Calculated properties

PET-OMAD-S (machine-learned potential) run on Ag3Sn (Pm-3m) finished: mean atomic volume = 18.2 Å3/atom [experiment: Ag3Sn (Pmmn): volume = 18.49 Å³/atom (diffraction)]
vdW-DF3-opt1 run on MoPd (Pmma) finished: mean atomic volume = 14.9 Å3/atom
r2SCAN run on Hg3SeTe2 (P3m1) finished: mean atomic volume = 33.5 Å3/atom
r2SCAN+D3(BJ)-ATM run on HfNb2Au9 (P-3m1) finished: mean atomic volume = 17.9 Å3/atom